Computed values

r²SCAN run on Zr2CdN (Cmcm) (remark: without LO-TO splitting) finished: highest zone-center phonon frequency = 519 cm⁻¹
PBEsol run on Ti2Al3 (C2/m) (remark: without LO-TO splitting) finished: highest zone-center phonon frequency = 340 cm⁻¹
PBEsol run on CuGeSiP3 (Cm) (remark: without LO-TO splitting) finished: highest zone-center phonon frequency = 494 cm⁻¹
PBEsol run on In₂AlNSb₂ (I4̄m2, #119) (remark: without LO-TO splitting) finished: highest zone-center phonon frequency = 353 cm⁻¹
MACE-MPA-0+D3(BJ) (machine-learned potential) run on Rb3NaAuICl2 (Pm) (remark: without LO-TO splitting) finished: highest zone-center phonon frequency = 149 cm⁻¹
PET-OMAD-S (machine-learned potential) run on GaIn₃As₄ (P2/m, #10) (remark: without LO-TO splitting) finished: highest zone-center phonon frequency = 188 cm⁻¹
HSE06 run on CaNi₄AsP₂ (P4/mmm, #123) (remark: without LO-TO splitting) finished: highest zone-center phonon frequency = 376 cm⁻¹
EAM (force field) run on TaNiCo4 (F-43m) (remark: without LO-TO splitting) finished: highest zone-center phonon frequency = 468 cm⁻¹
MACE-MPA-0 (machine-learned potential) run on Sr₂ScSbO₆ (I4/m, #87) (remark: without LO-TO splitting) finished: highest zone-center phonon frequency = 739 cm⁻¹
GFN1-xTB (tight binding) run on Ga₅P₄Sb (R3m, #160) (remark: without LO-TO splitting) finished: highest zone-center phonon frequency = 343 cm⁻¹
SevenNet-l3i5 (machine-learned potential) run on GdAuZn₂Ga (I4̄m2, #119) (remark: without LO-TO splitting) finished: highest zone-center phonon frequency = 229 cm⁻¹
PBEsol run on ZrNbCr4 (F-43m) (remark: without LO-TO splitting) finished: highest zone-center phonon frequency = 390 cm⁻¹
PBEsol run on Cd₂HgSe₃ (Cc, #9), ε_biax = +1.5% in the (001) plane (remark: without LO-TO splitting) finished: highest zone-center phonon frequency = 183 cm⁻¹
PBEsol run on Pd₃Ni₃GeSi₂ (P6̄, #174) (remark: without LO-TO splitting) finished: highest zone-center phonon frequency = 400 cm⁻¹
r2SCAN+D3(BJ) run on tungstenite (WS₂) (P6₃/mmc, #194), ε_biax = -1% in the (0001) plane (remark: without LO-TO splitting) finished: highest zone-center phonon frequency = 448 cm⁻¹ [experiment: unstrained WS2 (P63/mmc): highest zone-centre phonon 438.3 cm⁻¹ (powder, 300 K, infrared reflectance)]
r²SCAN run on KLiF₂ (R3̄m, #166) (remark: without LO-TO splitting) finished: highest zone-center phonon frequency = 866 cm⁻¹